Computed values

Nb3V2CN4 (space group Amm2, #38), +4.5% isotropic strain within the (010) plane by DFT (PBEsol) → volume per atom 10.6 Å³ per atom
Sb3V3N8 (space group Pm) by DFT (PBE) → volume per atom 17.2 Å³ per atom
ordered Sn0.25Ge0.25Si0.5O2 (space group Cmm2, #35), uniaxial [100] strain of +1.2% by MACE-MPA-0+D3(BJ) (machine-learned potential) → volume per atom 9.4 Å³ per atom
ZrMoCN (space group P3m1, #156), uniaxial [0001] strain of +1.5% by DFT-LDA → volume per atom 11.2 Å³ per atom
NaLiHgTe2 (space group P-4m2, #115) by AM05 → volume per atom 30.1 Å³ per atom
Pb2ZrTiO6 (space group Pmm2) by SevenNet-l3i5 (machine-learned potential) → volume per atom 14.5 Å³ per atom
VCrB7C (space group Pm, #6), +1.5% isotropic strain within the (001) plane by MACE-MPA-0 (machine-learned potential) → volume per atom 7.7 Å³ per atom
YLuTa2O8 (space group C2) by r2SCAN meta-GGA → volume per atom 12.1 Å³ per atom
CuAl7 (space group R-3m) by PET-OMat-S (machine-learned potential) → volume per atom 15.7 Å³ per atom
β-Si3N4 (space group P63/m, #176), under 1.5 GPa pressure by GFN1-xTB (tight binding) → volume per atom 11.2 Å³ per atom; vs experiment: Si3N4 (P63/m) at ambient pressure: volume = 10.40 Å³/atom (295 K, diffraction)
Ta2TiC3 (space group C2/m, #12), uniaxial [100] strain of -3% by DFT (PBEsol) → volume per atom 10.4 Å³ per atom
ordered HgCaAs0.5Sb0.5 (space group P4mm, #99) by DFT (PBE) → volume per atom 32.3 Å³ per atom